Computed values

Compound & Space group & System & Theory & Result & experiment \\
\hline
CsAu & Pm-3m & - & r²SCAN & volume 39.2 Å³ per atom & volume = 38.71 Å³/atom (diffraction) \\
MnAl3 & Pm-3m & - & PET-OMat-S (machine-learned potential) & polycrystalline longitudinal sound velocity 6.913 km s⁻¹; polycrystalline shear wave velocity 3.940 km s⁻¹; elastic Debye temperature θ$_D$ 535.0 K & - \\
CuFeP & P-62m, no. 189 & under an applied pressure of 6 GPa & vdW-DF & magnetization M 0.60 μB/atom & - \\
Mg3ZnGe2O8 & R-3m & - & mBJ & electron effective mass m* 0.39 m_e & - \\
Ni$_2$Pd & P-3m1, no. 164 & - & SevenNet-l3i5 (machine-learned potential) & ΔH$_f$ 0.06 eV atom⁻¹ & - \\
La$_2$Ni$_2$In & P4/mbm, no. 127 & shear strain of +1.5% between the [110] and [001] directions & r²SCAN & nearest-neighbor distance averaged over all atoms 2.796 Å; minimum first-shell distance around Ni 2.535 Å; largest Ni–ligand distance in the first coordination shell 3.052 Å & - \\
RuTaO$_4$ & Cmmm, no. 65 & under an applied pressure of 5 GPa & GGA-PBEsol & magnetization M 0.00 μB/atom & - \\
GaAlN$_2$ & P3m1, no. 156 & under an applied pressure of 12 GPa & GGA-PBEsol & ρ 5.008 g/cm3; nearest-neighbor distance averaged over all atoms 1.874 Å; shortest interatomic distance involving Ga 1.899 Å & - \\
GeSi$_{11}$ & Pmm2, no. 25 & - & GGA-PBEsol & lowest zone-centre optic mode frequency (negative when imaginary) 89.65 cm-1 & - \\
CoNi & P6$_3$/mmc, no. 194 & - & rSCAN & electronic DOS in a window of about ±0.2 eV centered on the Fermi energy 0.991 states/eV per atom; average v$_F$ 3.460 10⁵ m/s; spin polarisation of the electronic states near the Fermi level -72.65 %; largest atomic spin magnetic moment 1.866 μ_B & CoNi (alloy, Fm-3m): ordered moment = 1.8 μB (for Co, neutron diffuse scattering) \\
B2 MnAu & Pm-3m & +3% biaxial strain in the (111) plane & GGA-PBE & volume 17.2 Å³ per atom & - \\
Hf$_2$WNb$_2$N$_5$ & Immm, no. 71 & - & GGA-PBE & electronic DOS in a window of about ±0.2 eV centered on the Fermi energy 0.406 states/eV per atom & - \\
MgAg$_2$ & Cmcm, no. 63 & - & GGA-PBEsol & ρ 7.713 g/cm3; nearest-neighbor distance averaged over all atoms 2.814 Å; lattice parameter a 8.803 Å; lattice parameter b 4.926 Å; lattice parameter c 4.767 Å; shortest interatomic distance involving Ag 2.814 Å & - \\
Cu$_2$InGaO$_4$ & P-3m1, no. 164 & - & RPBE & incompressibility 111 GPa & - \\
Ba$_2$LuNbO$_6$ & Fm-3m, no. 225 & - & MACE-MPA-0 (machine-learned potential) & volume 15.1 Å³ per atom & - \\
InGa$_3$S$_4$ & P3m1, no. 156 & - & PBE0 & computed band gap 2.85 eV & - \\